Q: What does PBE give for the AlCuNi(1 1 0) surface (F-43m, cubic) (5.9 Å thick film)?
A: The surface energy is 1.2 J/m^2.

Q: What does HSE06@PBE give for AlGaMgSe4 (I-4, tetragonal)?
A: The calculated width of the largest electronic gap close to E_F is 3.299 eV and the calculated energy separation between the highest filled and lowest empty states is 3.299 eV.

Task: estimate the PET-OMat-S (machine-learned potential) result for selenium replacing tellurium in NiAs-type MgTe (P63/mmc, hexagonal) (1-in-24 replacement).
Answer: substitution energy E_sub -0.6 eV

Task: estimate the PBEsol result for molybdenum replacing zirconium in Ti2ZrN3 (P-3m1, trigonal) (1-in-4 replacement).
Answer: unit-cell edge length a 3.036 angstrom, lattice constant c 7.503 angstrom, mean dopant-site bond length (CN = 6) 2.221 angstrom and per-atom volume change ΔV/V_0 -1.621 %

Measurements on bulk InSb (zinc blende, F-43m) find a band gap of 0.24 eV.
Task: estimate the revTPSS result for the InSb(1 1 0) surface (9.3 Å thick film).
Answer: calculated VBM–CBM gap 0.8 eV

Q: What does PBEsol give for the neutral gallium vacancy in CuPt-ordered GaAlAs2 (cell size N_atoms = 28) (remark: doubtful: the moment doesn't fit the electron count, so bands are partly filled on this k-mesh)?
A: The calculated width of the largest electronic gap close to E_F is 0.630 eV and the calculated energy separation between the highest filled and lowest empty states is 0.000 eV.

Q: What does HSE06 give for a sheet of MoSTe?
A: The calculated width of the largest electronic gap close to E_F is 1.713 eV and the calculated energy separation between the highest filled and lowest empty states is 1.713 eV.

Q: What does HSE06@PBE give for the ZnMgO2(11-20) surface (P3m1, trigonal) (4.9 Å thick film)?
A: The ionization potential (IP) is 7.1 eV.